Computed values

According to PBEsol, HfTi2Cr2N5 (R-3m) (remark: not the ground state) has a DOS near EF (about ±0.4 eV) of 0.378 states/eV per atom, an electron spin polarization in an energy window around EF of -8.34 % and a largest local spin magnetic moment μ_spin of 1.870 Bohr magnetons.

At the TASK level, Ag2HgSnTe4 (Pmm2) shows a computed bandgap of 0.00 eV.

According to SevenNet-0 (machine-learned potential), Mn4NiPt4 (I4/mmm) (remark: not the ground state) has a volume per atom of 13.0 Å^3/atom.

According to OFR2, AlCd2 (Immm) (on the lattice of Ag2Al) (remark: doubtful: a control may not isolate what it is meant to, or may not be quite as described) has a DOS near EF (about ±0.4 eV) of 0.380 states/eV per atom.

At the HSE06 level, Au5Os4 (I4/mmm) shows a computed bandgap of 0.00 eV.

At the GW (G₀W₀@HSE06) level, Ge2SbScTe5 (P3m1) shows a computed bandgap of 0.69 eV.

At the r2SCAN level, antiperovskite CuFe3N shows a DOS near EF (about ±0.2 eV) of 0.657 states/eV per atom, an electron spin polarization in an energy window around EF of -76.03 %, a polycrystalline shear modulus in the Voigt-Reuss-Hill approximation of 48.29 GPa, an aggregate Young's modulus Y (VRH) of 133.8 GPa, an elastic constant C11 of 320.7 GPa and an elastic constant C12 of 130.2 GPa.

At the vdW-DF2 level, CoNi (R-3m) (at 9 GPa) shows a DOS near EF (about ±0.2 eV) of 1.019 states/eV per atom, an average electron speed at the Fermi level of 3.611 10⁵ m/s, an electron spin polarization in an energy window around EF of -71.79 % and a largest local spin magnetic moment μ_spin of 1.617 Bohr magnetons. When CoNi (alloy, Fm-3m) at ambient pressure is measured, the ordered moment is 1.8 μB (for Co, neutron diffuse scattering).

At the BEEF-vdW level, GeIr7Si6 (P4/mmm) (remark: doubtful: it includes the strain energy of another functional's geometry) shows a ΔHf of -0.27 eV atom⁻¹.

At the r2SCAN level, A15 vanadium-gallium (remark: doubtful) shows a largest local spin magnetic moment μ_spin of 0.439 Bohr magnetons.

According to HSE06, FeNi3S4 (I-42m) (remark: doubtful: it includes the strain energy of another functional's geometry) has a ΔHf of -0.09 eV atom⁻¹.

According to r2SCAN, CdMgPdZr (F-43m) (remark: without LO-TO splitting) has a maximum zone-center phonon frequency (no LO-TO splitting) of 241 1/cm.

At the HISS level, HfTiV2Se2Te6 (P1) shows a computed bandgap of 0.00 eV.

According to SCAN, gray tin (elemental tin) (+4.5% shear strain between [001] and [110]) has a DOS near EF (about ±0.2 eV) of 0.084 states/eV per atom, an elastic strain energy of 5.243 meV per atom and a τ of 1.168 GPa.

At the SevenNet-l3i5 (machine-learned potential) level, AgAu6In2 (C2/m) shows a volume per atom of 19.3 Å^3/atom.

At the PBEsol level, BIn5N5P (Cm) shows a volume per atom of 15.1 Å^3/atom.